First-principles data

Within HSE06, phoenicochroite (CrPb2O5) is found to have a calculated largest gap near E_F of 2.641 eV and a calculated energy of the lowest unoccupied state relative to the highest occupied state of 2.641 eV. As measured, CrPb2O5 (C2/m) has a band gap of 2.2 eV (film, spectral photoconductivity).

Within r2SCAN, the point defect Sn(Al) (site 2 of 2) in Al2InGaO6 (#146) (1 of 8 replaced) is found to have a calculated largest gap near E_F of 3.315 eV and a calculated energy of the lowest unoccupied state relative to the highest occupied state of 0.000 eV.

Within LDA, the neutral point defect V(Al) in MoAl12 (#204) (26-atom host supercell) is found to have an electronic density of states near the Fermi level (within about 0.4 eV) of 0.422 states/eV per atom.

Within HSE06, the point defect Mg(In) (site 2 of 2) in In2GaN3 (#156) (25% Mg substitution) (remark: doubtful: the moment doesn't fit the electron count, so bands are partly filled on this k-mesh) is found to have a calculated largest gap near E_F of 0.340 eV, a calculated energy of the lowest unoccupied state relative to the highest occupied state of 0.000 eV, a net spin magnetic moment per cell of 0.837 μB and a maximum local spin moment of 0.567 μB.

Within HSE06, Hf2ZrTiO8 (#121) (remark: doubtful: it includes the strain energy of another functional's geometry) is found to have a Hf3ZrO8–ZrTi3O8 mixing energy (I-42m endmembers as reference) of -28.92 meV per atom.

Within HSE06@PBE, the (11-20) surface of SrSnSe2 (R-3m) (8.8 Å film) is found to have a CBM depth below vacuum of 2.34 eV.

Within LDA, HfSSe (#8) (remark: doubtful: it includes the strain energy of another functional's geometry) is found to have a formation enthalpy of -1.57 eV per atom.

A slab model of the (001) surface of FeCoNi (~12 Å thick, indexed on the ordered crystal's axes) was studied in revPBE, where its work function equals 4.87 eV.